Formula	Symmetry	experiment	Theory	Remark	Result
CsGaBr3	Fm-3m	-	HSE06	-	theoretical minimum direct band gap 1.88 eV
Li2CoBr4	Cmmm, no. 65	-	r2SCAN+U	-	theoretical minimum direct band gap 2.86 eV
Rb3SbSe3	P2_13, no. 198	-	HSEsol	-	theoretical minimum direct band gap 3.18 eV; theoretical density 3.95 g/cm³; signed distance to the hull of all other phases (positive above) -86 meV/atom
Rb2TiSb2S6	P-3, no. 147	-	HSE06	-	theoretical minimum direct band gap 1.82 eV
Ca2(CN2)Te	P2/m, no. 10	-	HSE06	-	theoretical minimum direct band gap 2.04 eV
Li2US3	C2/m, no. 12	-	HSE06	-	theoretical minimum direct band gap 2.29 eV; theoretical density 4.79 g/cm³
orthorhombic perovskite SrHfO3	Pnma, no. 62	density = 7.6 g/cm³ (orthorhombic perovskite); SrHfO3 (Pnma): band gap = 6.1 eV (film, spectroscopic ellipsometry)	HSE06	-	theoretical minimum direct band gap 5.86 eV; theoretical density 7.64 g/cm³; signed distance to the hull of all other phases (positive above) -46 meV/atom
LiGdCu2F8	I422	-	r²SCAN	-	theoretical minimum direct band gap 2.14 eV
Sm2O3	C2/m, no. 12	Sm2O3 (B-form, C2/m): optical gap = 5.04 eV (film, 298 K, UV absorption edge)	HSE06	4f levels left out	theoretical minimum direct band gap 5.46 eV
RbPaF6	Cmme, no. 67	-	HSE06	-	theoretical minimum direct band gap 6.47 eV
Lu3Al5O12	Ia-3d	optical gap = 7.5 eV (garnet, Ce3+-activated phosphor host), density = 6.72 g/cm³ (garnet)	HSE06	-	theoretical minimum direct band gap 6.64 eV; theoretical density 6.70 g/cm³; signed distance to the hull of all other phases (positive above) -27 meV/atom
RbNaMg2H6	P4/mmm	-	r2SCANh	-	theoretical minimum direct band gap 4.54 eV; theoretical density 2.17 g/cm³; signed distance to the hull of all other phases (positive above) 21 meV/atom